PBE+rVV10L run on CdCl2-type CoCl2 [R-3m], -1.6% uniaxial strain along [11-20] finished: calculated band gap = 0.3 eV; vs observed: unstrained CoCl2 (R-3m): optical gap = 3.35 eV (single crystal, charge-transfer absorption edge)
PBE run on C2Si [P3m1] finished: calculated band gap = 0.0 eV